MACE-MPA-0 (machine-learned potential) predicts that Hf5Mg (P4/mmm) has a second-order elastic constant C44 of 58.90 GPa, a polycrystalline Poisson's ratio ν (Hill average) of 0.313, a longitudinal sound speed in the polycrystalline material of 3.497 km/s, a v_t (polycrystal) of 1.825 km/s and an elastic Debye temperature θ_D of 215.5 K.
HISS+SOC predicts that W2Ge (P-3m1) has a V/N of 15.8 Å³/atom.
DFT-PBEsol gives MgLu2SiO6 (R-3) a V/N of 10.1 Å³/atom.
PET-MAD-S 1.6 (machine-learned potential) gives Pt2Pd2Zn (C2/m) a V/N of 14.8 Å³/atom.
r²SCAN+SOC gives CuIn3Sb2Te2 (P-4m2) (remark: doubtful: it includes the strain energy of another functional's geometry) a heat of formation of -0.29 eV per atom.
rev-vdW-DF2 predicts that CsC2 (I4/mmm) has a calculated bandgap energy of 0.00 eV.
DFT-HSE06 gives SiC (P3m1) (uniaxial strain ε = +3% along [11-20]) a frequency of the lowest Γ-point optical mode (negative values denote imaginary frequencies) of 168.6 cm⁻¹.
vdW-DF-C09 predicts that Rb3ZnF6 (P-1) has a heat of formation of -2.63 eV per atom.
DFT-r2SCAN predicts that BaCaIr2Ge6 (Amm2) (at 9 GPa) has a V/N of 18.8 Å³/atom.
In experiments on unstrained SiO2 (phase not stated), the band gap is 9.0 eV (300 K). rev-vdW-DF2 gives SiO2 (Ibam) ((010)-plane biaxial strain: -1.2%) a calculated bandgap energy of 5.67 eV.
Experimentally, unstrained AlSb (F-43m) has a thermal conductivity of 0.57 W/(cm K) (300 K, lattice part). DFT-PBEsol predicts that AlSb (F-43m) ((110)-plane biaxial strain: +2.4%) has a frequency of the lowest Γ-point optical mode (negative values denote imaginary frequencies) of 294.8 cm⁻¹, an isotropic average of the lattice thermal conductivity tensor at room temperature of 40.78 W/(m K) and a direction-averaged lattice contribution to the thermal conductivity at room temperature with every element isotopically pure of 42.33 W/(m K).
r²SCANh+SOC gives Ag8SF6 (R-3) (+0.5% biaxial strain in the (10-10) plane) a calculated min. direct gap of 1.114 eV, a ΔE vs. the undeformed cell of 0.090 meV/atom and an average in-plane stress (σ_xx + σ_yy)/2 (tensile > 0) of 0.157 GPa.
r²SCAN+D3(BJ) predicts that BaAg2SiTe3Se (Cm) (remark: doubtful: it includes the strain energy of another functional's geometry) has a heat of formation of -0.67 eV per atom.
DFT-r2SCAN predicts that CdHg2ZnTe4 (P-4m2) ((110)-plane biaxial strain: +2%) (remark: without LO-TO splitting) has a highest phonon wavenumber at q = 0 (without LO–TO splitting) of 171 cm⁻¹.
AK13 gives Si2N2O (Cmc21) (-1.5% uniaxial strain along [001]) a calculated bandgap energy of 7.08 eV.
As measured, MnNi2Sb (Fm-3m) has a saturation moment per atom of 0.8175 μB (low-temperature magnetization). r²SCAN+SOC gives Heusler MnNi2Sb (Fm-3m) a net spin moment of 1.08 μB per atom.
DFT-r2SCAN gives CaAgAl4Ge2 (R-3m) a density of 4.086 g/cm^3, an average nearest-neighbor distance of 2.634 Å, an a of 4.189 Å, a cell length c of 32.18 Å and an average of the 8 shortest interatomic distances from the Ag site of 2.597 Å.
DFT-r2SCAN gives Si2GeO6 (Cc) a heat of formation of -2.59 eV per atom.
DFT-PBEsol predicts that Ag4Zn2Si2Se5S3 (P1) has a V/N of 22.2 Å³/atom.
In the lab, CrSi2 (P6222) shows a bulk modulus of 172 GPa (single crystal). rVV10 gives CrSi2 (P4/mmm) (remark: not the ground state) a bulk modulus K of 138 GPa.
r²SCAN+SOC predicts that Ta3TiV2N6 (P-6) has a DOS within ~0.4 eV of E_F of 0.169 states/eV per atom.
HSEsol+SOC predicts that Hf2IrRh (Fm-3m) has a DOS within ~0.2 eV of E_F of 0.588 states/eV per atom and a mean carrier speed at the Fermi energy of 5.690 10⁵ m/s.
r²SCAN+SOC predicts that Nb4Mo3Pt (Pmmm) has a DOS within ~0.2 eV of E_F of 0.644 states/eV per atom.
In experiments on LiCl (Fm-3m), the band gap is 9.4 eV. PBE0 gives rock-salt LiCl (Fm-3m) a calculated min. direct gap of 8.715 eV.
DFT-PBEsol predicts that In2NP (P3m1) (at 1 GPa) has a V/N of 19.9 Å³/atom.
DFT-r2SCAN gives InAl2PAs2 (I-4m2) (under 2 GPa pressure) a V/N of 23.1 Å³/atom.
DFT-r2SCAN predicts that Sr2Si3Al (P-6m2) (fixed Sr2Ga3Al cell) has a calculated bandgap energy of 0.00 eV.
SCAN predicts that BaAl2SiSe6 (P1) ((010)-plane biaxial strain: +1.2%) has a calculated min. direct gap of 3.040 eV.
DFT-HSE06 gives Cs2NaAlF6 (Fm-3m) a calculated bandgap energy of 9.20 eV.
AM05 predicts that KCaSb (P4/nmm) has a heat of formation of -0.83 eV per atom.
PET-OMAD-S (machine-learned potential) gives CaLa2Hg3 (P4/mmm) a frequency of the lowest Γ-point optical mode (negative values denote imaginary frequencies) of 41.66 cm⁻¹.
SCAN predicts that CuCdGaS3 (Cm) ((001)-plane biaxial strain: +3%, cell clamped out of plane) has a calculated min. direct gap of 0.270 eV.